Simulation summary

MgZnSe2 [P3m1], neutral Zn vacancy (site 3 of 3), 36-atom cell
functional: PBEsol+D3(BJ)
calculated largest energy gap near the Fermi level: 1.522 eV
calculated HOMO-LUMO gap: 0.000 eV

Co-Ni-Cu compound Co2NiCu [P3m1], (11-20) surface plane, 7.4 Å film
functional: PBEsol
remark: doubtful
spin polarization ratio near the Fermi energy: -71.45 %

zirconium niobium chromium carbide (ZrNb2CrC4) [R3m]
functional: PBEsol
magnetic moment: 0.2 μB/atom

Al4NP3 (11-20) [R3m], 7.4 Å film
functional: BEEF-vdW
EA: 4.2 eV

BaPdSb2 [P21/m], neutral Pd vacancy, 32-atom cell, from the pure elements
functional: r2SCAN+SOC
remark: doubtful: it includes the strain energy of another functional's geometry
defect formation energy: 1.3 eV

Ca3MgSO3 [Amm2]
functional: r2SCAN
remark: doubtful: the cell and its end members may not have kept one structure
mixing energy relative to Ca3MgO4 and Ca3MgS4 in the Cmmm structure: 137.3 meV per atom

Sr-Mg-Hf-Pt compound SrMgHfPt2 [I-4m2], (100) surface plane, 4.3 Å film
functional: r2SCAN+SOC
remark: doubtful
D(E) averaged from about 0.2 eV below to about 0.2 eV above EF: 0.791 states/eV per atom

zirconium niobium silicide (Zr2NbSi2) [P4/mbm]
functional: r2SCAN
unit cell dimension a: 6.884 angstrom
unit-cell parameter c: 3.747 angstrom

SrPdNiAl5 [Imm2]
functional: r2SCAN+rVV10
V/N: 18 A^3/atom

Mg2ZnTe3 [Cc], (010) surface, 6.7 Å film
functional: MVS
IP: 6.2 eV

Fe-Pt-Ni compound Fe2PtNi [I4/mmm]
functional: PBEsol
bulk modulus K: 223 GPa

Ru-Ir-Ni-Al compound RuIrNi2Al4 [R-3m], (11-20) surface plane, 4.1 Å film
functional: HSE06
calculated band gap: 0.0 eV

chalcopyrite ZnSiP2 [I-42d], Pb at the Si position, 10% Pb
functional: r2SCAN0
calculated largest energy gap near the Fermi level: 2.855 eV
calculated HOMO-LUMO gap: 2.855 eV
experiment: ZnSiP2 (chalcopyrite, I-42d): band gap = 2.1 eV (earlier experiments on single crystals)

Ag-Al compound Ag8Al3 [C2/m], neutral Al monovacancy (next to 12 Ag), 33-atom cell, Al-rich
functional: PBEsol
defect formation energy: 1.2 eV

Mg-Ti-Zn compound MgTiZn2 [Fm-3m], (110) surface plane, 11.1 Å film
functional: HSE12
D(E) averaged from about 0.2 eV below to about 0.2 eV above EF: 0.332 states/eV per atom

CaCu2Al [R-3m], (10-10) surface, 12.1 Å film
functional: HSE06
remark: doubtful: it includes the strain energy of another functional's geometry
E_surf: 1.3 J/m²

HfZr2 [P6/mmm], (10-10) surface, 12.9 Å film
functional: rMS-RPBEl
calculated band gap: 0.0 eV
experiment: bulk HfZr2 (phase not stated): band gap = 0 eV (a metal, no gap)

Ir-Pd-Zn compound IrPd2Zn5 [I4/mmm]
functional: PBEsol
elastic tensor component C33: 210.5 GPa
elastic tensor component C44: 86.45 GPa
polycrystalline Poisson's ratio ν (Hill average): 0.333
vL (polycrystal): 4.743 km s⁻¹
polycrystalline transverse sound velocity: 2.372 km s⁻¹
θD from the mean sound velocity: 331.8 K

C54-TiSi2, Ru at the Si position, 1 in 24
functional: HSE06
substitution energy E_sub: 1.2 eV

zirconium nitride (Zr4N3) [I4/mmm], (100) surface plane, 6.8 Å film
functional: PET-OMat-S (machine-learned potential)
E_surf: 1.4 J/m²

nickel gold indium antimonide (Ni2AuInSb) [P3m1], Sn at the Sb position, 1 in 6
functional: PBEsol
substitution energy E_sub: -0.2 eV

D022 TaAl3 [I4/mmm], Zn substituting for Ta, 1 in 9
functional: r2SCAN
substitution energy E_sub: 2.5 eV

CuSbSnS4 [Imma], Pb at the Sb position, 1 in 4
functional: r2SCAN
substitution energy E_sub: -0.3 eV

In2Al3P3S3 [Pmm2]
functional: r2SCAN
V/N: 23 A^3/atom

Pd-Au-Al compound Pd2Au2Al [I4/mmm]
functional: optB88-vdW
D(E) averaged from about 0.2 eV below to about 0.2 eV above EF: 0.294 states/eV per atom

Ba6RhPd [C2/m]
functional: r2SCAN
D(E) averaged from about 0.4 eV below to about 0.4 eV above EF: 0.741 states/eV per atom

Ti-Ta-Nb compound Ti2TaNb3 [P-1], (010) surface plane, 5.3 Å film
functional: HSE06
calculated band gap: 0.0 eV

calcium tantalum oxide (Ca2Ta2O7) [C2/m]
functional: PBEsol
V/N: 16 A^3/atom
experiment: Ca2Ta2O7 (Fd-3m): volume = 12.67 Å³/atom (diffraction)

vanadium boride (VB) [Pnma]
functional: r2SCAN
unit cell dimension a: 5.648 angstrom
b: 2.966 angstrom
unit-cell parameter c: 4.295 angstrom
density: 5.700 g/cm^3
mean nearest-neighbor separation: 2.006 angstrom
average distance from V to its 7 nearest neighbors: 2.246 angstrom
experiment: VB (Cmcm): density = 5.6 g/cm³ (specific gravity)

Li2InSbSe4 [I-4m2], (100) surface, 11.1 Å film
functional: r2SCAN
IP: 4.8 eV

Pt-Au-Ag compound Pt2AuAg8 [C2/m], (100) surface plane, 21.0 Å film
functional: HSE06
remark: doubtful: it includes the strain energy of another functional's geometry
E_surf: 1.4 J/m²

TiAl3-type Pd3In, W at the Pd position (site 2 of 2), 1 in 24
functional: HSE06
D(E) averaged from about 0.4 eV below to about 0.4 eV above EF: 0.346 states/eV per atom